With BLYP, we obtain for monoclinic Y$_2$GeSiO$_7$ (space group Pm, no. 6) a computed smallest direct gap of 4.277 eV.

Calculations on a free-standing 2D crystal of ZrSiCSn with PW91 (remark: doubtful) yield a work function of 4.55 eV.

With DFT-PBE, we obtain for rhombohedral MgAl$_2$O$_4$ (space group R3m, no. 160) (-1.5% (0001) biaxial strain) a hole mass (harmonic mean over directions) of 1.584 m_e, an energy relative to the unstrained cell of 6.192 meV/atom and a mean in-plane stress, positive in tension of -6.661 GPa.

With RPBE, we obtain for rock-salt YS (space group Fm$\bar{3}$m, no. 225) a density of states within about 0.2 eV of the Fermi level of 0.474 states/eV per atom, a mean Fermi velocity of 8.406 10⁵ m/s, a shear modulus (Hill average) of 41.01 GPa, a Young's modulus (Hill average) of 106.4 GPa, an elastic constant C11 of 211.7 GPa and an elastic constant C12 of 25.46 GPa. Experimentally, YS (Fm-3m) has a shear modulus of 48.88 GPa (single crystal, isotropic average of ultrasonic single-crystal elastic constants), a Young's modulus of 125.5 GPa (single crystal, isotropic average of ultrasonic single-crystal elastic constants), a C11 of 250 GPa and a C12 of 20 GPa.

With DFT-PBEsol, we obtain for Zn2Sn3O8 (space group P63mc) (-2% biaxial strain in the (0001) plane) a lattice constant a of 6.143 Å, a lattice constant c of 9.521 Å, a density of 6.563 g/cm³, a mean distance to the nearest neighbour of 2.015 Å, a shortest distance from O to its first shell of neighbours of 1.976 Å and a longest distance from O to its first shell of neighbours of 2.246 Å.

With DFT-r2SCAN, we obtain for LaIrGe (space group I41md) (on the lattice of LaAlGe) an elastic constant C33 of 162.7 GPa, an elastic constant C44 of 18.19 GPa, a Poisson's ratio (Hill average) of 0.384, a longitudinal speed of sound in a polycrystal of 3.672 km/s, a transverse speed of sound in a polycrystal of 1.593 km/s and an elastic Debye temperature of 186.9 K.

Calculations on a free-standing 2D crystal of Sc$_2$Ge$_2$Se$_5$ (+2% in-plane biaxial strain) with DFT (LDA) yield a computed band gap of 0.74 eV.

With DFT-PBE, we obtain for monoclinic TiPtPd$_2$Si$_4$ (space group Pm, no. 6) (remark: doubtful: it includes the strain energy of another functional's geometry) an energy of formation of -0.49 eV/atom.